First-principles data

Mn6Al5Ge (Cmmm) | PBEsol | net spin moment 0.82 μB/atom
FeRhPtNi (Pmmm) | r2SCAN | net spin moment 1.33 μB/atom
hexagonal intermetallic Fe3Sn (P63/mmc, no. 194), (10-10)-plane biaxial strain: +1%, cell clamped out of plane | HSEsol | net spin moment 2.14 μB/atom; vs experiment: unstrained Fe3Sn (P63/mmc): saturation moment per atom = 1.7 μB (single crystal, 2 K, SQUID magnetometry)
tetragonal intermetallic MnAg9Au2 (P4/mmm, no. 123), in the MnPd9Au2 lattice | revTPSS | net spin moment 0.33 μB/atom
monoclinic intermetallic WTaMoCo5 (Cm, no. 8), in the WTaMoRu5 lattice | vdW-DF-C09 | net spin moment 0.00 μB/atom
tetragonal intermetallic MnPd2PtNi4 (P4/mmm, no. 123) | r2SCAN | net spin moment 1.03 μB/atom
L21 NbCo2Al | PBEsol+SOC (remark: doubtful: the smearing may have much effect on the result) | net spin moment 0.50 μB/atom; vs experiment: saturation moment per atom = 0.338 μB (at 4.2 or 5 K)
monoclinic intermetallic CrCo2 (Cm, no. 8) | PBEsol | net spin moment 0.14 μB/atom
monoclinic lanthanum vanadium oxide (LaV2O6) (C2/m, no. 12) | r2SCAN | net spin moment 0.11 μB/atom
monoclinic vanadium molybdenum sulfide (VMo2S4) (C2/m, no. 12), under uniaxial strain of +2.4% in the [001] direction, other dimensions fixed | r2SCAN | net spin moment 0.37 μB/atom
tetragonal chromium monoxide (P42/mmc, no. 131), in the CuO lattice | PBEsol+SOC | net spin moment 1.52 μB/atom
NaLiCuF6 (P-31c) | N12 | net spin moment 0.11 μB/atom
H2FeO2 (P-3m1) | r²SCAN+rVV10 | net spin moment 0.80 μB/atom
monoclinic strontium ruthenium oxide (Sr3RuO6) (C2/m, no. 12), under uniaxial strain of -1.5% in the [100] direction, other dimensions fixed | HSE06 | net spin moment 0.20 μB/atom
tetragonal intermetallic MnPt3Ni12 (P4/mmm, no. 123), in the MnCo3Ni12 lattice | HISS | net spin moment 0.93 μB/atom
hexagonal intermetallic PuGa2 (P6/mmm, no. 191), biaxial ε∥ = +2.25%, (11-20) plane | mTASK | net spin moment 2.03 μB/atom
tetragonal intermetallic CrPd2Rh (P4/mmm, no. 123) | r2SCAN (remark: doubtful) | net spin moment 0.58 μB/atom
L12 Fe3Ga, under uniaxial strain of +1.5% in the [111] direction, other dimensions fixed | LDA (VWN) | net spin moment 1.70 μB/atom
tetragonal neptunium rhodium germanide (NpRh2Ge2) (I4/mmm, no. 139) | r2SCAN | net spin moment 0.87 μB/atom
rhombohedral intermetallic Mo3Co3Cu (R3m, no. 160), P = 12 GPa | PBEsol | net spin moment 0.25 μB/atom
MnIrCoPb (F-43m) | TPSS | net spin moment 1.27 μB/atom
tetragonal intermetallic CsFe2Bi2 (I4/mmm, no. 139) | r²SCAN+SOC | net spin moment 1.02 μB/atom
MnFe5Cd4 (P4/mmm) | OFR2 | net spin moment 1.28 μB/atom
tetragonal intermetallic Fe5Sn (P4/mmm, no. 123) | r²SCAN+SOC | net spin moment 2.22 μB/atom